DFT results

tetragonal Sr2CuGaO3S in P4/nmm, tin atom occupying a gallium lattice site (Sn_{Ga}), x_Sn = 12.5%; r2SCAN; calculated largest E_g near the Fermi energy: 0.685 eV; calculated gap between the highest occupied and lowest unoccupied levels: 0.000 eV [measured: undoped Sr2CuGaO3S (P4/nmm): band gap 2.43 eV (powder, diffuse reflectance)]